Boltzmann equation in r²SCAN+rVV10 gives ZrPt$_2$Se$_6$ (space group P-3m1) (temperature: 300) an average lattice thermal conductivity at 300 K from the Boltzmann transport equation with r2SCAN of 29.42 W/(m K), a smallest principal value of the lattice thermal conductivity tensor at 300 K from the Boltzmann transport equation with r²SCAN of 0.95 W/(m K) and a proportion of κ$_L$ due to wave-like phonon tunnelling at 300 K (Boltzmann equation, r2SCAN) of 0.0 %.
r²SCAN predicts that KPt2Be2 (space group I4/mmm) has a formation enthalpy of -0.25 eV atom⁻¹.
r²SCAN gives Pt2ZnGe3 (space group P-4m2) a crystal density of 10.49 g/cm³, an energy relative to the most stable decomposition products of 10 meV atom⁻¹ and an electronic DOS g(E$_F$) of 0.28 per eV per atom.
r²SCAN+rVV10 gives zircon-type LuVO4 (space group I41/amd) a volume of 12.6 A^3/atom. In the lab, it shows a volume of 12.80 Å³/atom (298 K, diffraction).